Within PET-MAD-S 1.6+D3(BJ) (machine-learned potential), CdHgZn<sub>2</sub>Se<sub>4</sub> (Cm, No. 8) (-1% uniaxial strain along [100]) is found to have a V/N of 25.3 Å^3/atom.
Within PBEsol, MgZnSSe (P4/mmm) is found to have a V/N of 17.9 Å^3/atom.
Within MS0, gold (+1.5% uniaxial strain along [111]) is found to have a V/N of 16.8 Å^3/atom. Experimentally, unstrained Au (Fm-3m) has a volume of 16.88 Å³/atom (293 K, diffraction).
Ca<sub>2</sub>Cu<sub>2</sub>AsBi (Amm2, No. 38) was studied in HSEsol, where its V/N equals 21.9 Å^3/atom.
Within HSE06, CsCdCuSe2 (Cmme) is found to have a V/N of 30.9 Å^3/atom.
Sn<sub>3</sub>Si<sub>2</sub>Ge (Imm2, No. 44) (-0.5% biaxial strain in the (001) plane) was studied in GFN1-xTB (tight binding), where its V/N equals 27.4 Å^3/atom.
In<sub>3</sub>GaSe<sub>3</sub>S (R3m, No. 160) (at 1 GPa) was studied in HSE06+D3(BJ), where its V/N equals 25.5 Å^3/atom.
Within PBEsol, BaZnPH (P3m1, No. 156) is found to have a V/N of 18.7 Å^3/atom.